Simulation summary

- tin selenide Sn$_{2}$Se$_{3}$ (space group R$\bar{3}$m, No. 166): r2SCAN+rVV10 volume 26.0 Å³ per atom
- nickel silver fluoride NiAgF$_{4}$ (space group Cmmm, No. 65): PET-OMat-S (machine-learned potential) (remark: doubtful: it relaxed to a cell whose proportions differ from the given one's by over 8%) volume 13.5 Å³ per atom
- As$_{2}$Ga$_{2}$In$_{5}$Sb$_{5}$ (space group R3m, No. 160), at p = 2 GPa: PBEsol volume 29.9 Å³ per atom
- strontium titanium hydride SrTiH$_{4}$ (space group R$\bar{3}$m, No. 166), at p = 4 GPa: HSE06 volume 10.0 Å³ per atom
- scandium iron carbide ScFeC$_{2}$ (space group Amm2, No. 38), (001) biaxial strain, ε = +0.8%: r2SCAN (remark: doubtful) volume 10.7 Å³ per atom
- Ni-Au compound NiAu$_{8}$ (space group I4/mmm, No. 139), +2% [100] uniaxial strain: PBEsol volume 16.3 Å³ per atom
- GaLi$_{2}$Se$_{2}$Te$_{2}$Tl (space group P1, No. 1): PBEsol volume 27.9 Å³ per atom
- Al$_{7}$As$_{3}$P$_{4}$ (space group R3m, No. 160): GFN1-xTB (tight binding) volume 21.5 Å³ per atom
- Al$_{3}$Ga$_{2}$NP$_{4}$ (space group R3m, No. 160): GFN1-xTB (tight binding) volume 20.0 Å³ per atom
- orthorhombic calcium cerium palladium arsenide (CaCePd2As2) (space group Pmma, no. 51), -0.8% uniaxial deformation along [001]: PBEsol volume 20.2 Å³ per atom
- Co-Ni-Ag compound Co$_{8}$NiAg (space group P3m1, No. 156): PBEsol volume 11.1 Å³ per atom
- SnGe3Se4 (space group Pmmm): PBEsol volume 22.8 Å³ per atom
- Cd4SSeTe2 (space group P-4m2): LDA volume 28.8 Å³ per atom
- AuCd-type NbPt: PBEsol volume 15.9 Å³ per atom
- iron niobium sulfide FeNb$_{2}$S$_{6}$ (space group Cm, No. 8), -0.8% [010] uniaxial strain: r2SCAN+D3(BJ) volume 18.1 Å³ per atom
- rubidium iron fluoride Rb$_{2}$FeF$_{5}$ (space group P4/mmm, No. 123), +3% [001] uniaxial strain: HSE06 volume 20.0 Å³ per atom; vs expt.: unstrained Rb2FeF5 (Pnma): volume 16.48 Å³/atom (diffraction)
- GeNi$_{2}$Si$_{3}$ (space group Pn$\bar{3}$m, No. 224): r2SCAN volume 13.6 Å³ per atom
- Zr-Fe-Ga-Sn compound Zr$_{6}$FeGaSn (space group P$\bar{6}$, No. 174), (0001) biaxial strain, ε = -3%: mBEEF volume 19.9 Å³ per atom
- beta-PbO (space group Pbcm), +3.6% biaxial strain in the (100) plane: rev-vdW-DF2 volume 20.6 Å³ per atom; vs expt.: unstrained PbO (Pbcm): volume 19.22 Å³/atom (diffraction)
- CaH2Se2 (space group P-3m1): rVV10 volume 22.0 Å³ per atom
- Ta-Mo compound Ta$_{8}$Mo (space group I4/mmm, No. 139): r2SCAN volume 17.7 Å³ per atom
- C$_{3}$GaGe$_{2}$NSi (space group Pm, No. 6): HSE06 volume 11.3 Å³ per atom
- Cu$_{2}$MgO$_{2}$Se$_{2}$Sr$_{2}$ (space group I4/mmm, No. 139): PBEsol volume 16.4 Å³ per atom
- Ba2CaMgCd2P2As2 (space group Cm): PBEsol volume 25.4 Å³ per atom
- CuBC4N4 (space group P-43m): r2SCAN volume 15.6 Å³ per atom
- zinc tungsten nitride Zn$_{3}$WN$_{4}$ (space group I$\bar{4}$2m, No. 121): PBEsol volume 12.1 Å³ per atom
- Fe$_{6}$Ge$_{4}$Si$_{2}$Ti (space group P6/mmm, No. 191), -1.5% [1$\bar{1}$00] uniaxial strain: r2SCAN (remark: doubtful: this method may have relaxed the cell to another structure than the given one) volume 13.0 Å³ per atom
- scandium antimonide ScSb (space group P6$_{3}$/mmc, No. 194), B4-type starting model: LDA volume 29.3 Å³ per atom; vs expt.: ScSb (Fm-3m): volume 25.14 Å³/atom (diffraction)
- Fe-Mg-Sn-Pb compound Fe$_{6}$Mg$_{2}$SnPb$_{3}$ (space group Imm2, No. 44), at p = 9 GPa: PBEsol volume 16.6 Å³ per atom
- Ti-Mo compound Ti$_{7}$Mo$_{6}$ (space group R$\bar{3}$m, No. 166), (0001) biaxial strain, ε = +1.5%: EAM (force field) volume 18.2 Å³ per atom
- Rh-Cu-In compound RhCuIn$_{3}$ (space group I4mm, No. 107): r2SCAN volume 18.6 Å³ per atom
- Fe-Al compound Fe$_{5}$Al$_{3}$ (space group Cmmm, No. 65), -1.5% [001] uniaxial strain: MEAM (force field) volume 12.1 Å³ per atom